At the HSE06 hybrid DFT level, monoclinic RbLiPbO3 (P21/m, No. 11) shows a calculated band gap of 2.7 eV. According to r²SCAN+rVV10, rhombohedral Zn2In2Se5 (R3m, No. 160) has a calculated band gap of 0.1 eV. According to r2SCAN meta-GGA, orthorhombic Ca2Ag3Au4 (Fmmm, No. 69) has a calculated band gap of 0.0 eV. According to HSE06 hybrid DFT, tetragonal RbMnRuAs2 (I-4m2, No. 119) has a calculated band gap of 0.0 eV. According to r2SCAN meta-GGA, hexagonal Hf5Si4 (P63/mcm, No. 193) has a calculated band gap of 0.0 eV. According to HSE06 hybrid DFT, rhombohedral RbCeSe2 (R-3m, No. 166) has a calculated band gap of 3.0 eV. At the HSE06 hybrid DFT level, BiAlV2O8 (P-3m1) shows a calculated band gap of 3.9 eV. At the HSE06 hybrid DFT level, Rb3Na2OsO6 (C2/m) shows a calculated band gap of 1.2 eV. At the HSE06 hybrid DFT level, hexagonal SrIrO3 (P63/mmc, No. 194) shows a calculated band gap of 0.0 eV. In experiments on SrIrO3 (Pnma), the band gap is 0 eV (a metal, no gap). At the HSE06 hybrid DFT level, trigonal Ba2PF (P3m1, No. 156) shows a calculated band gap of 1.8 eV. At the r2SCAN meta-GGA level, filled skutterudite ThOs4P12 shows a calculated band gap of 0.5 eV. At the HSE06 hybrid DFT level, rhombohedral GaS (R3m, No. 160) shows a calculated band gap of 2.3 eV. Experimentally, GaS (3-layer polytype, R3m) has a band gap of 2.53 eV (nanostructure, optical). At the HSE06 hybrid DFT level, monoclinic Zn2TaMoO6 (P21/m, No. 11) shows a calculated band gap of 2.6 eV. According to HSE06 hybrid DFT, monoclinic Cr4O2SeS (Pm, No. 6) has a calculated band gap of 2.0 eV. According to HSE06 hybrid DFT, rhombohedral Ca3MgBr8 (R-3m, No. 166) has a calculated band gap of 5.2 eV. At the r²SCAN+U level, cubic CoSc2O4 (Fd-3m, No. 227) shows a calculated band gap of 3.7 eV.